compound & space group & case & observed & method & cell volume per atom [Å3/atom] \\
\hline
ZnPbS$_2$ & P4/nmm & at p = 2 GPa & - & r²SCAN+rVV10 & 23.0 \\
MnCo$_2$Pt$_3$Ni$_2$ & P4mm & - & - & MACE-MPA-0 (machine-learned potential) & 13.1 \\
TiMo$_5$ & P4/mmm & +2% uniaxial strain parallel to [100] & - & GGA-PBE & 16.0 \\
KCoAlF6 & Imma & - & - & PBE+U & 14.5 \\
L12 Ni3Fe & Pm-3m & -3% biaxial strain in the (001) plane & unstrained Ni3Fe (Pm-3m): volume = 11.14 Å³/atom (diffraction) & PET-OMat-S (machine-learned potential) & 10.6 \\
marcasite-type RuP2 & Pnnm & at 12 GPa & RuP2 (Pnnm) at ambient pressure: volume = 14.42 Å³/atom (diffraction) & SevenNet-l3i5 (machine-learned potential) & 14.0 \\
W4GaAlC2 & P-6m2 & - & - & GGA-PBEsol & 13.1 \\
SrPdCdCu & F$\bar{4}$3m & - & - & SevenNet-0 (machine-learned potential) & 21.4 \\
ScAlN2 & P3m1 & - & - & GGA-PBEsol & 12.2 \\
Mg$_2$CdZnO$_4$ & Cm & - & - & GGA-PBE & 13.3 \\
ilmenite-type magnesium metastannate & - & +1.5% uniaxial strain parallel to [0001] & - & GGA-PBEsol & 11.4 \\
Ti$_3$NbB$_4$ & Pm & under biaxial strain of -3.6% in the (010) plane & - & MACE-MPA-0 (machine-learned potential) & 10.3 \\
Ga$_4$As$_3$P & Pmm2 & - & - & PET-OMat-S (machine-learned potential) & 23.0 \\
SnGe2S3 & C2/m & - & - & LDA & 20.1 \\
Ta2NbCo9 & P4/mmm & +1.5% uniaxial strain along [110] & - & GGA-PBE & 12.1 \\
In$_3$PAsSb & Cm & under biaxial strain of -1.2% in the (001) plane & - & GGA-PBE & 30.2 \\
MgZnO2 & Cm & - & - & rigid-ion Morse (force field) & 11.8 \\
silica (SiO$_2$) & Cc & - & volume = 14.74 Å³/atom (diffraction) & CHGNet 0.3.0 (machine-learned potential) & 15.9 \\
Na3As & Fm-3m & -1% uniaxial strain along [110] & unstrained Na3As (P63/mmc): volume = 25.17 Å³/atom (diffraction) & optB88-vdW & 22.5 \\
GeSi$_2$O$_6$ & C2 & -0.8% uniaxial strain parallel to [001] & - & GGA-PBE & 13.6 \\
hexagonal cadmium telluride & - & - & CdTe (F-43m): volume = 34.01 Å³/atom (diffraction) & PET-MAD-S 1.6 (machine-learned potential) & 35.2 \\
cubic sodium tantalate & Pm$\bar{3}$m & +1.5% uniaxial strain parallel to [001] & unstrained NaTaO3 (Pm-3m): volume = 12.15 Å³/atom (diffraction) & SevenNet-0+D3(BJ) (machine-learned potential) & 12.6 \\
CuZn$_5$O$_6$ & P31m & - & - & MACE-MPA-0 (machine-learned potential) & 12.4 \\
SnSi$_3$O$_8$ & P2/m & +0.75% uniaxial strain parallel to [001] & - & PET-OMAD-S (machine-learned potential) & 8.9 \\
CdCuB4H16 & Cmm2 & - & - & PET-OMat-S (machine-learned potential) & 8.9 \\
cubic SRO & Pm$\bar{3}$m & - & SrRuO3 (Pnma): volume = 12.08 Å³/atom (diffraction) & GGA-PBEsol & 12.0 \\
Mg$_2$Gd$_2$AlSi$_4$ & Cmce & - & - & PBE+U & 19.7 \\
Sc$_2$GaAlO$_6$ & P$\bar{6}$m2 & - & - & PET-OMAD-S (machine-learned potential) & 10.7 \\
cubic cesium lead fluoride & Pm$\bar{3}$m & -0.5% uniaxial strain parallel to [111] & unstrained CsPbF3 (Pm-3m): volume = 21.77 Å³/atom (diffraction) & MACE-MPA-0 (machine-learned potential) & 23.6 \\
Sr$_2$CaTi$_3$O$_9$ & P4/mmm & at p = 4.5 GPa & - & MACE-MPA-0 (machine-learned potential) & 11.8 \\
SrCaPI & Pmm2 & at p = 3 GPa & - & PBE+D3(BJ) & 37.3 \\
barium stannate (BaSnO$_3$) & Imma & -1.6% uniaxial strain parallel to [001] & unstrained BaSnO3 (Pm-3m): volume = 13.87 Å³/atom (diffraction) & PET-MAD-S 1.6+D3(BJ) (machine-learned potential) & 13.8 \\